Q: What does MACE-MPA-0 (machine-learned potential) give for Pt2FeMn in P4/mmm, No. 123 (remark: not the ground state)?
A: The formation enthalpy is -0.30 eV atom⁻¹.

Q: What does DFT (PBEsol) give for Ti2ZrHfSe8 in Pmm2, No. 25 (remark: doubtful)?
A: The electronic DOS in a window of about ±0.4 eV centered on the Fermi energy is 0.579 states/eV per atom and the DOS spin polarization near EF is 37.21 %.

Task: estimate the DFT (PBE) result for B12PbGe in P4/mmm, No. 123.
Answer: volume per atom 10.5 Å^3/atom

Q: What does MACE-MPA-0 (machine-learned potential) give for GaInSeTe in Ima2, No. 46 (+0.75% (001) biaxial strain)?
A: The E_strain is 0.521 meV per atom and the average in-plane normal stress (+ tensile, − compressive) is 0.370 GPa.

Task: estimate the DFT (PBE) result for Al2GaN3 in P6_3mc, No. 186 (+1.8% shear, axes [1-100] and [0001]).
Answer: hole effective mass mh* harmonically averaged over directions 0.801 m_0, E_strain 1.127 meV per atom and shear stress 1.816 GPa

Task: estimate the DFT (PBE) result for Mn2K2RbF7 in I4/mmm, No. 139 (+1.5% biaxial (001) strain at constant perpendicular cell length) (remark: not the ground state).
Answer: CBM effective mass 0.52 m_0

Task: estimate the EAM (force field) result for AuPt in P4/mmm, No. 123 (+0.5% (110) biaxial strain).
Answer: volume per atom 17.1 Å^3/atom

Q: What does PBE+D3(BJ) give for a sheet of InSe?
A: The ionization energy is 6.00 eV.

Q: What does PET-MAD-S 1.6 (machine-learned potential) give for ZrTa2Mo3C6 in P2/m?
A: The formation enthalpy is -0.37 eV atom⁻¹.

Task: estimate the DFT (PBE) result for half-Heusler MgAuSn in F-43m (at 3 GPa).
Answer: volume per atom 22.1 Å^3/atom
Measurements on MgAuSn (F-43m) at ambient pressure find a volume of 21.95 Å³/atom (diffraction).

Task: estimate the DFT (r2SCAN) result for Al2GaInN4 in Pm, No. 6.
Answer: formation enthalpy -0.93 eV atom⁻¹

Task: estimate the WC result for MoP in P-6m2, No. 187 (-2% (0001) biaxial strain).
Answer: electronic DOS in a window of about ±0.2 eV centered on the Fermi energy 0.355 states/eV per atom, average vF 6.717 10⁵ m/s, E_strain 14.62 meV per atom and average in-plane normal stress (+ tensile, − compressive) -8.241 GPa

Task: estimate the hybrid DFT (HSE06) result for chalcopyrite CuGaSe2 in I-42d (at 1 GPa).
Answer: computed VBM–CBM gap 1.22 eV
Experiment gives CuGaSe2 (chalcopyrite, I-42d) at ambient pressure a band gap of 1.68 eV.

Task: estimate the SevenNet-l3i5 (machine-learned potential) result for V2CuCdO7 in C2, No. 5 (remark: without LO-TO splitting).
Answer: ω_max(Γ) 827 cm⁻¹

Task: estimate the DFT (r2SCAN) result for Hf5As5O2 in C2/m, No. 12 (remark: doubtful: it includes the strain energy of another functional's geometry).
Answer: formation enthalpy -1.51 eV atom⁻¹

Q: What does PET-OMat-S+D3(BJ) (machine-learned potential) give for rutile GeO2 in P42/mnm (+4.5% shear strain between [110] and [001])?
A: The E_strain is 8.471 meV per atom and the shear stress is 6.231 GPa.

Q: What does EAM (force field) give for MoW7 in C2/m, No. 12 (-2.4% (001) biaxial strain)?
A: The volume per atom is 15.4 Å^3/atom.

Task: estimate the MACE-MPA-0+D3(BJ) (machine-learned potential) result for YLuO3 in P3m1, No. 156 (remark: without LO-TO splitting).
Answer: ω_max(Γ) 504 cm⁻¹

Task: estimate the DFT (PBEsol) result for NiNaO2 in P2_1/c, No. 14 (+3% (001) biaxial strain).
Answer: magnetic moment 0.25 μ_B/atom

Task: estimate the EAM (force field) result for Ag13Mg3 in P4mm, No. 99 (-3% biaxial (001) strain at constant perpendicular cell length).
Answer: E_strain 20.90 meV per atom and average in-plane normal stress (+ tensile, − compressive) -6.892 GPa

Q: What does AM05 give for Sr3RbAsSe2 in P4/mmm, No. 123 (-2% (001) biaxial strain)?
A: The volume per atom is 35.0 Å^3/atom.

Task: estimate the GFN1-xTB (tight binding) result for 4H-Ge in P6_3/mmc, No. 194 (+0.75% (10-10) biaxial strain).
Answer: volume per atom 24.6 Å^3/atom
Experimentally, unstrained Ge (Fd-3m) has a volume of 22.63 Å³/atom (diffraction).

Q: What does r2SCAN+D3(BJ)-ATM give for Nb3TaO8 in P2/m, No. 10 (remark: doubtful: it includes the strain energy of another functional's geometry)?
A: The formation enthalpy is -2.78 eV atom⁻¹.

Task: estimate the WC result for TiZrSn2O6 in P4mm, No. 99 (remark: doubtful: it includes the strain energy of another functional's geometry).
Answer: formation enthalpy -2.41 eV atom⁻¹